Calculated properties

crystal & symmetry & system & experimental value & functional & remark & result \\
\hline
HfTaNbC3 & Imm2 & (010) surface, 4.5 Å film & - & PBEsol & - & surface energy per unit area 2.0 J/m^2 \\
trigonal GaBP$_{2}$ & P3m1 & - & - & PET-MAD-S 1.6 (machine-learned potential) & - & atomic volume 16 Å³ per atom \\
monoclinic Ga$_{3}$Al$_{4}$PAs$_{6}$ & Cm & - & - & PBEsol & - & a 6.911 Å; unit cell dimension b 3.990 Å; unit-cell parameter c 22.91 Å \\
ScCl3 & R-3 & sheet, 2 layers & - & LDA & - & IP 8.3 eV \\
trigonal Hf$_{2}$CN & P-3m1 & neutral C antisite on the N site, 36-atom cell & - & r2SCAN & - & mean outward relaxation of the nearest neighbours around the defect -0.006 Å; largest host-atom relaxation distance 0.028 Å \\
PtNiGeSi & Pmn21 & - & - & RPBE & doubtful: it includes the strain energy of another functional's geometry & E$_{form}$ -0.4 eV atom⁻¹ \\
monoclinic Al$_{6}$As$_{3}$SbP$_{2}$ & Cm & (010) surface plane, 18.1 Å film & - & PBE & - & CBM depth below vacuum 4.3 eV \\
Y2Sc3AlN6 & Pmmm & - & - & PBE & doubtful: the gap is so narrow that the bands may be inverted & hole effective mass (harmonic mean over directions) 0.341 m_0 \\
rhombohedral GaAlNP & R3m & Ga-site Sn, 1 in 7 & - & PET-OMat-S (machine-learned potential) & - & substitution energy 0.7 eV \\
rhombohedral ordered Ga$_{1.5}$Al$_{0.5}$O$_{3}$ & R3 & Ga-site Zn (site 1 of 3), 1 in 12 & - & MACE-MPA-0 (machine-learned potential) & - & substitution energy 2.3 eV \\
monoclinic Fe$_{2}$CoNiB$_{4}$ & Pm & B-site Al (next to 2 B, 2 Co, 3 Fe and 2 Ni), 25% Al & - & r2SCAN & - & electronic density of states near the Fermi level (within about 0.4 eV) 0.404 states/eV per atom; spin polarization near the Fermi level -19.34 %; total magnetization of the cell 3.111 μB; largest on-site spin moment 1.908 μB \\
NbRu2Al & Fm-3m & (110) surface, 4.3 Å film & - & PBEsol & - & surface energy per unit area 2.7 J/m^2 \\
monoclinic RuRh & C2/m & (001) surface plane, 16.5 Å film & - & PBEsol & - & surface energy per unit area 3.0 J/m^2 \\
triclinic Si$_{12}$BiGe$_{11}$ & P1 & - & - & PBEsol & - & a 5.246 Å; unit cell dimension b 7.630 Å; unit-cell parameter c 14.74 Å \\
tetragonal ordered Zr$_{0.5}$Ti$_{0.5}$S & P4mm & (110) surface plane, 4.9 Å film & - & LDA & - & work function φ 3.7 eV \\
Li2SnN2 & P-3m1 & (11-20) surface, 8.1 Å film & - & r2SCAN & - & CBM depth below vacuum 3.5 eV \\
LaNiBN & P4/nmm & - & - & MACE-MPA-0 (machine-learned potential) & - & E$_{form}$ -1.0 eV atom⁻¹ \\
tetragonal ordered Hf$_{0.75}$Ti$_{0.25}$O$_{2}$ & I-42m & neutral O vacancy (4-fold site), 24-atom cell, from the pure elements & - & PBE & doubtful: it includes the strain energy of another functional's geometry & formation energy E$_{f}$ 5.5 eV \\
orthorhombic tin selenide & Pnma & isolated sheet, 3 layers & - & rev-vdW-DF2 & doubtful & energy of cleavage 0.5 J/m^2 \\
hexagonal In$_{2}$GaAlO$_{6}$ & P-6m2 & neutral Ga antisite on the In site, 30-atom cell, from the pure elements & - & PBE & - & formation energy E$_{f}$ -0.4 eV \\
orthorhombic LaSO & Cmce & (110) surface plane, 8.2 Å film & bulk LaSO (Cmce): band gap 2.56 eV (powder, diffuse reflectance) & HSE06@PBE & - & calculated band-gap energy 3.0 eV \\
tetragonal Hf$_{3}$Ge$_{2}$ & P4/mbm & Hf-site Nb (4-fold site), 1 in 18 & - & PBEsol & - & electronic density of states near the Fermi level (within about 0.4 eV) 0.607 states/eV per atom \\
YTaSe6 & Pm & - & - & PBE+D3(BJ) & - & atomic volume 23 Å³ per atom \\
rutile titanium dioxide & - & (001) surface plane, 4.5 Å film & TiO2 (rutile, P42/mnm): electron affinity 4 eV (single crystal, derived from Au barrier height, assuming effective mass 9 m0, Au Schottky barrier) & PBE & - & CBM depth below vacuum 4.1 eV \\